Simulation summary

At the GFN1-xTB (tight binding) level, SnGe₇ (space group P3m1) (remark: without LO-TO splitting) shows a highest zone-center phonon frequency of 242 cm⁻¹. Experimentally, Ge0.875Sn0.125 (alloy, diamond cubic, biaxially strained, Fd-3m) has a highest zone-centre phonon of 291.1 cm⁻¹ (film, 300 K, Raman spectroscopy).